{"formula": "Ge1 In2 O7 Si1", "sg": "Cm, No. 8", "xc": "GGA-PBEsol", "volume [Å³ per atom]": 12.4}
{"formula": "H1 O2 Tl1", "sg": "Pa-3, No. 205", "xc": "HSE", "calculated direct band gap [eV]": 0.664}
{"formula": "Zr-Al-Sn compound Zr4AlSn", "sg": "P-6m2, No. 187", "xc": "PET-OMAD-S (machine-learned potential)", "stiffness matrix element C44 [GPa]": 45.93, "Poisson's ratio from the Hill-averaged bulk and shear moduli": 0.292, "polycrystalline P-wave velocity [km/s]": 5.031, "speed of sound (shear waves, polycrystal) [km/s]": 2.727, "θD from elastic constants [K]": 329.9}
{"formula": "B1 C2 V1", "sg": "P63mc, No. 186", "xc": "GGA-PBE", "volume [Å³ per atom]": 9.0}
{"formula": "ordered MoSe0.5S1.5", "case": "two-dimensional (2D) nanosheet, uniaxial ε = -2.4% along the shortest lattice translation", "xc": "GGA-PBE", "average electron effective mass [m_0]": 0.60}
{"formula": "Pd", "xc": "GFN1-xTB (tight binding)", "volume [Å³ per atom]": 15.8, "experiment": "volume 14.75 Å³/atom (diffraction)"}
{"formula": "rock-salt PbTe", "sg": "Fm-3m, No. 225", "xc": "GGA-PBEsol", "remark": "without LO-TO splitting", "highest-frequency Γ mode without LO–TO splitting [cm⁻¹]": 43, "experiment": "highest zone-centre phonon 31.46 cm⁻¹ (rocksalt, 296 K, inelastic neutron scattering)"}
{"formula": "CoGaAl", "sg": "F-43m", "xc": "r²SCAN", "remark": "without LO-TO splitting", "highest-frequency Γ mode without LO–TO splitting [cm⁻¹]": 298}